Q: What does HSE give for CsFeF6 [R-3m, no. 166] (remark: without LO-TO splitting)?
A: The highest zone-center phonon frequency is 686 cm-1.

Task: estimate the MACE-MPA-0 (machine-learned potential) result for Mg4InGaP2N8 [Pm, no. 6].
Answer: volume 11.7 Å³/atom

Q: What does SCAN give for HfTiAl4 [F-43m, no. 216]?
A: The volume is 16.3 Å³/atom.

Task: estimate the r²SCAN result for HgMoO4 [C2/c, no. 15] (under biaxial strain of +2.4% in the (100) plane).
Answer: static dielectric constant 11.1

Q: What does r²SCAN give for B2PAs [Pmc21, no. 26] (under biaxial strain of +1.2% in the (001) plane) (remark: without LO-TO splitting)?
A: The highest zone-center phonon frequency is 760 cm-1.

Q: What does r²SCAN give for wurtzite BP (-1.6% [0001] uniaxial strain) (remark: without LO-TO splitting)?
A: The highest zone-center phonon frequency is 833 cm-1.
In the lab, unstrained BP (zinc blende, F-43m) shows a highest zone-centre phonon of 794 cm⁻¹ (300 K, Raman scattering).

Q: What does r2SCAN+D3(BJ)-ATM give for In4GaAs4Sb [I-4m2, no. 119]?
A: The formation energy is -0.32 eV/atom.

Task: estimate the MACE-MPA-0 (machine-learned potential) result for ZrPd2Ag [I4/mmm].
Answer: elastic constant C44 88.00 GPa, Poisson's ratio (Hill average) 0.330, longitudinal speed of sound in a polycrystal 4.788 km/s, transverse speed of sound in a polycrystal 2.411 km/s and elastic Debye temperature 312.4 K

Q: What does GGA-PBEsol give for CaSnTe2 [R-3m, no. 166]?
A: The hole mass (harmonic mean over directions) is 0.221 m_e, the shear modulus (Hill average) is 24.70 GPa, the Young's modulus (Hill average) is 62.25 GPa, the elastic constant C11 is 72.81 GPa and the elastic constant C12 is 21.02 GPa.

Task: estimate the PET-OMAD-S (machine-learned potential) result for Ga4Al3As3Sb4 [R3m, no. 160].
Answer: bulk modulus 54 GPa

Q: What does r2SCAN+D3(BJ) give for SiO2 [I-42d] (+2% uniaxial strain along [110])?
A: The lowest optical phonon at the zone centre (negative if imaginary) is 142.5 cm⁻¹, the mean electronic relative permittivity is 2.161 and the long-wavelength refractive index (mean over directions) is 1.470.
When unstrained SiO2 (phase not stated) is measured, the electronic permittivity is 2.37. When unstrained SiO2 (quartz, P3121) is measured, the refractive index is 1.553 (at 589.3 nm, 293 K).

Task: estimate the PET-OMat-S (machine-learned potential) result for NiAl4Sn [P4/mmm, no. 123].
Answer: volume 18.9 Å³/atom

Q: What does DFT-LDA give for ZrSc2Pt3Pd3In3 [Imm2, no. 44]?
A: The calculated band gap is 0.00 eV.

Task: estimate the r2SCANh result for KLa2FeO6 [R-3].
Answer: largest spin moment on one atom 2.687 μB

Task: estimate the DFT-LDA result for Sc2CH2 [P-3m1, no. 164] (at the lattice parameters of Sc2CF2) (remark: without LO-TO splitting).
Answer: highest zone-center phonon frequency 959 cm-1

Q: What does rVV10 give for Bi3AsS2Se4 [Cm]?
A: The formation energy is -0.35 eV/atom.